Calculated properties

According to HSE06, NaO<sub>4</sub>PPt [#140] has a computed electronic band gap of 4.1 eV.
At the HLE17 level, CsPbBr3 [Cmcm] (+3.6% biaxial strain in the (010) plane) shows a computed electronic band gap of 3.5 eV.
At the r2SCAN level, intermetallic CaMg<sub>2</sub>Bi<sub>2</sub> [#164] (biaxial ε<sub>∥</sub> = -0.75%, (0001) plane) (remark: doubtful: two programs disagree under PBEsol) shows a computed electronic band gap of 1.2 eV.
At the DD-r2SCANH+SOC level, ordered Hg<sub>0.2</sub>Zn<sub>0.8</sub>Te<sub>0.8</sub>S<sub>0.2</sub> [#82] shows a computed electronic band gap of 1.7 eV.
According to r2SCAN+rVV10, Sc<sub>2</sub>MoSi<sub>5</sub> (scandium molybdenum silicide) [#107] has a computed electronic band gap of 0.0 eV.
According to PBEsol+DMFT, intermetallic Ti<sub>2</sub>CuAl<sub>3</sub> [#166] (biaxial ε<sub>∥</sub> = +0.75%, (11-20) plane) has a computed electronic band gap of 0.0 eV.
According to PBEsol, K<sub>2</sub>SbScTe<sub>4</sub> [#10] has a computed electronic band gap of 1.2 eV.
According to rev-vdW-DF2, As<sub>3</sub>Ga<sub>5</sub>N<sub>2</sub> [#44] (fixed Ga<sub>5</sub>N<sub>2</sub>P<sub>3</sub> cell) has a computed electronic band gap of 0.0 eV.
According to HSEsol, S<sub>2</sub>SeY<sub>2</sub> [#71] (fixed Sc<sub>2</sub>S<sub>2</sub>Se cell) has a computed electronic band gap of 1.8 eV.
At the HSE06+D3(BJ) level, AgBrCl [#11] (+2% [010] uniaxial strain, lateral dimensions fixed) shows a computed electronic band gap of 0.0 eV.
At the optB86b-vdW+U+SOC level, Lu<sub>2</sub>B (lutetium boride) [#166] (fixed Gd<sub>2</sub>B cell) shows a computed electronic band gap of 0.0 eV.
According to WC, alpha-CaF<sub>2</sub> (uniaxially strained by +1% along [110]) has a computed electronic band gap of 7.2 eV. Experiment gives unstrained CaF2 (Fm-3m) a band gap of 12.2 eV.
At the PBEsol level, RbRhTe2 [R-3m] (on the lattice of KRhTe2) shows a computed electronic band gap of 0.5 eV.
At the HSE06 level, CGe<sub>6</sub>Si [#6] shows a computed electronic band gap of 0.0 eV.
According to HISS, Rb<sub>4</sub>ZnP<sub>2</sub> (rubidium zinc phosphide) [#166] has a computed electronic band gap of 1.6 eV.
According to GW (G₀W₀@HSE06), Cd<sub>2</sub>MgSTe<sub>2</sub> [#44] has a computed electronic band gap of 2.1 eV.
According to HSE06, MgGa2 [P-62m] has a computed electronic band gap of 0.0 eV.
According to HISS+SOC, ordered GaTe<sub>0.5</sub>Se<sub>0.5</sub> [#6] has a computed electronic band gap of 1.2 eV. In the lab, GaTe0.5Se0.5 (alloy, monoclinic, C2/m) shows a band gap of 1.8 eV (nanostructure, photoluminescence).
At the rSCAN level, I<sub>2</sub>K<sub>2</sub>NaORb [#107] shows a computed electronic band gap of 1.7 eV.
According to r2SCAN0, ordered In<sub>0.5</sub>Ga<sub>0.5</sub>S<sub>0.75</sub>Se<sub>0.25</sub> [#160] has a computed electronic band gap of 2.6 eV.
According to HISS, Nb4Mn [I4/m] (+3% biaxial strain in the (001) plane) has a computed electronic band gap of 0.0 eV.
According to HSE06, intermetallic Ti<sub>2</sub>AgAl<sub>3</sub> [#166] has a computed electronic band gap of 0.0 eV.
According to HSE06, ordered Sc<sub>0.25</sub>Al<sub>0.75</sub>N [#38] has a computed electronic band gap of 4.1 eV.
According to sX-LDA, AsB<sub>3</sub>PSb [#156] (uniaxially strained by -1.6% along [0001]) has a computed electronic band gap of 0.8 eV.